DFT results

LDA gives hexagonal cadmium(II) selenide (remark: without LO-TO splitting) a maximum zone-center phonon frequency (no LO-TO splitting) of 192 cm⁻¹.
PBEsol predicts that HfZrSe4 (space group I-4m2) (at 1.5 GPa) (remark: without LO-TO splitting) has a maximum zone-center phonon frequency (no LO-TO splitting) of 215 cm⁻¹.
PBE gives Co$_{2}$CuAl (space group P4/mmm) (remark: without LO-TO splitting) a maximum zone-center phonon frequency (no LO-TO splitting) of 318 cm⁻¹.
PBEsol gives K2TaNbO6 (space group P4/mmm) (remark: without LO-TO splitting) a maximum zone-center phonon frequency (no LO-TO splitting) of 820 cm⁻¹.
r2SCAN predicts that GeSiO4 (space group P21) (remark: without LO-TO splitting) has a maximum zone-center phonon frequency (no LO-TO splitting) of 1161 cm⁻¹.
PBE+D3(BJ) predicts that KCuH$_{2}$O$_{2}$ (space group C2) (remark: without LO-TO splitting) has a maximum zone-center phonon frequency (no LO-TO splitting) of 3550 cm⁻¹.
PBEsol gives CV$_{2}$ (space group P$\bar{3}$m1) (remark: without LO-TO splitting) a maximum zone-center phonon frequency (no LO-TO splitting) of 703 cm⁻¹.
PBE gives SrPbO3 (space group Pm-3m) (remark: without LO-TO splitting) a maximum zone-center phonon frequency (no LO-TO splitting) of 583 cm⁻¹.
rVV10 predicts that ScGe2SbSe5 (space group P3m1) (remark: without LO-TO splitting) has a maximum zone-center phonon frequency (no LO-TO splitting) of 250 cm⁻¹.
PET-OMAD-S (machine-learned potential) gives GaZn (space group P$\bar{6}$m2) (same cell size and shape as CdZn) (remark: doubtful: it relaxed to a cell whose proportions differ from the given one's by over 8%; without LO-TO splitting) a maximum zone-center phonon frequency (no LO-TO splitting) of 150 cm⁻¹.
In the lab, unstrained WS2 (P63/mmc) shows a highest zone-centre phonon of 438.3 cm⁻¹ (powder, 300 K, infrared reflectance). LDA predicts that tungsten(IV) sulfide (space group P6$_{3}$/mmc) ((0001)-plane biaxial strain: +1%) (remark: without LO-TO splitting) has a maximum zone-center phonon frequency (no LO-TO splitting) of 438 cm⁻¹.
PET-OMAD-S (machine-learned potential) predicts that Cd$_{2}$HgS$_{3}$ (space group P3m1) ((0001)-plane biaxial strain: -1%) (remark: without LO-TO splitting) has a maximum zone-center phonon frequency (no LO-TO splitting) of 293 cm⁻¹.
PET-MAD-S 1.6 (machine-learned potential) predicts that SrAl$_{4}$ (space group I4/mmm) (+1.6% (100) biaxial strain, out-of-plane dimension fixed) (remark: without LO-TO splitting) has a maximum zone-center phonon frequency (no LO-TO splitting) of 334 cm⁻¹.
MACE-MPA-0 (machine-learned potential) gives ordered NaMg$_{0.5}$Cd$_{0.5}$ (space group P6$_{3}$/mmc) (+4.5% uniaxial deformation along [1$\bar{1}$00]) (remark: without LO-TO splitting) a maximum zone-center phonon frequency (no LO-TO splitting) of 183 cm⁻¹.
PET-OMAD-S (machine-learned potential) gives Ge3Si (space group P3m1) (+3.6% shear strain between [1-100] and [0001]) (remark: without LO-TO splitting) a maximum zone-center phonon frequency (no LO-TO splitting) of 389 cm⁻¹.
PBEsol gives Ga3AlAs4 (space group Cm) (-1% biaxial strain in the (001) plane) (remark: without LO-TO splitting) a maximum zone-center phonon frequency (no LO-TO splitting) of 365 cm⁻¹.
SevenNet-0 (machine-learned potential) gives Mg$_{2}$ZnO$_{3}$ (space group P$\bar{3}$m1) (-2% uniaxial deformation along [0001]) (remark: without LO-TO splitting) a maximum zone-center phonon frequency (no LO-TO splitting) of 600 cm⁻¹.
PET-MAD-S 1.6 (machine-learned potential) predicts that HfTaW2Si4 (space group Pmmm) (remark: without LO-TO splitting) has a maximum zone-center phonon frequency (no LO-TO splitting) of 408 cm⁻¹.
MACE-MPA-0+D3(BJ) (machine-learned potential) predicts that ordered Sc$_{0.25}$Ga$_{0.5}$Al$_{0.25}$N (space group P$\bar{4}$2m) (remark: without LO-TO splitting) has a maximum zone-center phonon frequency (no LO-TO splitting) of 696 cm⁻¹.
SevenNet-0 (machine-learned potential) gives PbTiO$_{2}$Se (space group Pmm2) (remark: without LO-TO splitting) a maximum zone-center phonon frequency (no LO-TO splitting) of 813 cm⁻¹.
MACE-MPA-0 (machine-learned potential) gives ordered Zr$_{0.75}$Hf$_{0.25}$O$_{2}$ (space group P$\bar{4}$m2) (remark: without LO-TO splitting) a maximum zone-center phonon frequency (no LO-TO splitting) of 660 cm⁻¹.
PBEsol predicts that AlGaO$_{3}$ (space group R3c) ((11$\bar{2}$0)-plane biaxial strain: +1%) (remark: without LO-TO splitting) has a maximum zone-center phonon frequency (no LO-TO splitting) of 692 cm⁻¹.
PBE gives ordered In$_{0.5}$Al$_{0.5}$P$_{0.5}$As$_{0.5}$ (space group Pmm2) (P = 0.5 GPa) (remark: without LO-TO splitting) a maximum zone-center phonon frequency (no LO-TO splitting) of 388 cm⁻¹.
MACE-MPA-0 (machine-learned potential) gives ZnIn$_{2}$SiO$_{6}$ (space group P$\bar{6}$m2) (remark: without LO-TO splitting) a maximum zone-center phonon frequency (no LO-TO splitting) of 983 cm⁻¹.